With DFT-r2SCAN, we obtain for CoRuSi2 (P4/mmm) a ΔHf of -0.44 eV/atom.
Measurements on AsGa (F-43m) at ambient pressure find a volume of 22.59 Å³/atom (diffraction). Calculations on zinc blende AsGa (F-43m) (pressurized to 1 GPa) with GFN1-xTB (tight binding) yield a mean atomic volume of 23.6 Å³/atom.
With DFT-r2SCAN, we obtain for O4SiTi (I-4m2) ([110] axis strained uniaxially by +2.4%) an E_strained − E_unstrained of 4.274 meV/atom and a uniaxial stress (tension positive) of 5.884 GPa.
Calculations on half-Heusler AsCoTi with PET-OMat-S+D3(BJ) (machine-learned potential) yield a G_VRH of 90.84 GPa, an isotropic Young's modulus in the Voigt–Reuss–Hill (VRH) scheme of 232.2 GPa, an elastic stiffness constant C11 of 288.7 GPa, an elastic stiffness constant C12 of 117.0 GPa, an elastic stiffness constant C44 of 94.34 GPa and a polycrystalline Poisson's ratio ν (Hill average) of 0.278.
Calculations on Tl2Y3Zn (P-3m1) with DFT-PBEsol yield a ρ of 8.280 g/cc, a mean nearest-neighbor separation of 3.128 Å, a lattice parameter a of 5.187 Å, a cell length c of 6.377 Å, an average distance from Tl to its 8 nearest neighbors of 3.184 Å and an average distance from Zn to its 8 nearest neighbors of 3.173 Å.
With DFT-PBEsol, we obtain for half-Heusler MgNiSb (remark: without LO-TO splitting) a highest optical phonon frequency at Γ of 259 cm^-1.
With DFT-PBEsol, we obtain for C15 HfMo2 (remark: without LO-TO splitting) a highest optical phonon frequency at Γ of 346 cm^-1.
With DFT-PBEsol, we obtain for LaC2 (I4/mmm) (on the lattice of CaC2) a density of electronic states g(E) within roughly 0.2 eV on either side of the Fermi level of 0.297 states/eV per atom and an average Fermi velocity of 7.970 10⁵ m/s.
Calculations on B2 CoAl (Pm-3m) with DFT-r2SCAN yield a density of electronic states g(E) within roughly 0.2 eV on either side of the Fermi level of 0.358 states/eV per atom, an average Fermi velocity of 3.265 10⁵ m/s, a direction-averaged Drude plasma frequency of 3.817 eV and an orientation-averaged ρλ product of 19.34 10⁻¹⁶ Ω m².
With DFT-PBEsol, we obtain for zinc blende GeSi a ρ of 3.941 g/cc, a mean nearest-neighbor separation of 2.398 Å, a lattice parameter a of 5.537 Å and a Si-site bond length averaged over the 4 nearest neighbours of 2.398 Å.
With DFT (LDA), we obtain for LiBGeSe4 (I-4) a computed Eg of 1.55 eV.
Calculations on antifluorite Na2Se (Fm-3m) (+1% biaxial strain in the (111) plane) with RPBE yield an E_strained − E_unstrained of 0.884 meV/atom and an average in-plane stress (tensile positive) of 0.486 GPa.
In experiments on BP (F-43m), the band gap is 2.0 eV (adamantine, 300 K). With PBEsol+D3(BJ), we obtain for zinc-blende BP (F-43m) a computed Eg of 1.09 eV.
Calculations on fluorite-type Ga2Pt with DFT-PBEsol yield an elastic stiffness constant C44 of 29.09 GPa, a direction-averaged Drude plasma frequency of 8.246 eV, an orientation-averaged ρλ product of 8.103 10⁻¹⁶ Ω m², a polycrystalline Poisson's ratio ν (Hill average) of 0.417, a longitudinal acoustic velocity (polycrystalline average) of 3.863 km s⁻¹ and a polycrystalline shear wave velocity of 1.458 km s⁻¹.
With RPBE, we obtain for VNb2CN2 (I4/mmm) (remark: doubtful: it includes the strain energy of another functional's geometry) a ΔHf of -0.73 eV/atom.
As measured, AlH3 (R-3c) has a bulk modulus of 45.3 GPa (powder, synchrotron X-ray diffraction in a diamond anvil cell to about 50 GPa). With DFT-PBEsol, we obtain for AlH3 (R-3c) (-1% biaxial strain in the (10-10) plane) a B0 of 43 GPa.
Calculations on F3Ga (R-3c) with PET-OMAD-S (machine-learned potential) yield an elastic stiffness constant C44 of 62.37 GPa, a polycrystalline Poisson's ratio ν (Hill average) of 0.064, a longitudinal acoustic velocity (polycrystalline average) of 4.615 km s⁻¹, a polycrystalline shear wave velocity of 3.151 km s⁻¹ and a θD from elastic constants of 448.4 K.
Experiment gives CaGaHSi (P3m1) a = 4.091, c = 4.763 Å (diffraction). With DFT-PBEsol, we obtain for CaGaHSi (P3m1) a ρ of 3.498 g/cc, a mean nearest-neighbor separation of 2.066 Å, a lattice parameter a of 4.056 Å, a cell length c of 4.627 Å and a Ca-site bond length averaged over the 3 nearest neighbours of 2.360 Å.
With DFT-r2SCAN, we obtain for CGe2Si (P-4m2) (ε_biax = +3% in the (001) plane) a mean atomic volume of 17.1 Å³/atom.
Calculations on BGaP2 (P-4m2) with GW (G0W0 from PBE) yield a computed Eg of 1.10 eV.
Calculations on As3Ga4P (P-43m) with PET-OMAD-S (machine-learned potential) yield an estimated Vickers hardness (empirical correlation) of 5.864 GPa, a longitudinal acoustic velocity (polycrystalline average) of 4.855 km s⁻¹, a polycrystalline shear wave velocity of 2.776 km s⁻¹ and a θD from elastic constants of 327.6 K.
Calculations on Li8SSe3 (Pm-3m) with DFT-PBE yield a ΔHf of -1.29 eV/atom.
In the lab, unstrained Li3Sb (Fm-3m) shows a volume of 17.64 Å³/atom (diffraction). Calculations on cubic Li3Sb ([111] axis strained uniaxially by -0.75%) with PBEsol+D3(BJ) yield a mean atomic volume of 15.8 Å³/atom.
With DFT-r2SCAN, we obtain for rock-salt HfN (Fm-3m) (+0.8% uniaxial strain along [110]) a minimum optical phonon frequency ω_min at the Γ point (imaginary modes negative) of 485.6 cm^-1.